At the r²SCAN level, Fe₂Ni₉Sb (P3̄m1) shows a bulk modulus K of 197 GPa. At the r²SCAN+rVV10 level, LaSF (P4/nmm) shows a bulk modulus K of 102 GPa. At the r²SCAN level, NbVCr (Imma) shows a bulk modulus K of 200 GPa. At the r²SCAN level, Cu₂InBSe₄ (I4̄) shows a bulk modulus K of 75 GPa. At the r²SCAN+rVV10 level, AuI (P4₂/ncm) shows a bulk modulus K of 18 GPa. In experiments on it, the bulk modulus is 18.1 GPa (295 K, synchrotron powder XRD in a diamond-anvil cell to 3.3 GPa). According to r²SCAN+U, trigonal FePO₄ has a bulk modulus K of 26 GPa. Measurements on it find a bulk modulus of 24.2 GPa (high-pressure neutron powder diffraction). At the r²SCAN level, InGaAl₂O₆ (C2/c) shows a bulk modulus K of 125 GPa. At the r²SCAN+U level, Tl2V3O8 (P4bm) shows a bulk modulus K of 42 GPa. According to r²SCAN, CuCd2GaTe4 (I-42m) has a bulk modulus K of 46 GPa. According to r²SCAN+U, double perovskite La₂NiTiO₆ has a bulk modulus K of 168 GPa. At the r²SCAN level, SrErCd₄ (P6/mmm) shows a bulk modulus K of 45 GPa. According to r²SCAN, Ag₂Cu₂O₃ (I4₁/amd) has a bulk modulus K of 126 GPa. According to r²SCAN+rVV10, Mo₂TcSe₃I (P1̄) has a bulk modulus K of 57 GPa. According to r²SCAN, FeGa₂Al₆ (P6̄2m) has a bulk modulus K of 90 GPa. According to PBEsol, W₂C (Pbcn) has a bulk modulus K of 358 GPa. According to r²SCAN, Cd2Sn2AsP3 (C2) has a bulk modulus K of 62 GPa. At the r²SCAN+U level, O'3-NaMnO₂ shows a bulk modulus K of 105 GPa. At the r²SCAN level, Zn2NiTa2O8 (C2/c) shows a bulk modulus K of 156 GPa. At the r²SCAN level, HoFe₃Ge₂ (P6₃/mmc) shows a bulk modulus K of 114 GPa. At the r²SCAN level, CoRu₃ (P6₃/mmc) shows a bulk modulus K of 289 GPa. According to r²SCAN, ScAlO₃ perovskite has a bulk modulus K of 229 GPa. Experiment gives it a bulk modulus of 218 GPa (GdFeO3-type perovskite, isothermal, from high-pressure compression). According to r²SCAN, CuCd₄Se₅ (I4̄) has a bulk modulus K of 54 GPa. According to r²SCAN+rVV10, AgSe2 (Pa-3) has a bulk modulus K of 63 GPa. According to r²SCAN, MgGeSi (Cmcm) has a bulk modulus K of 66 GPa.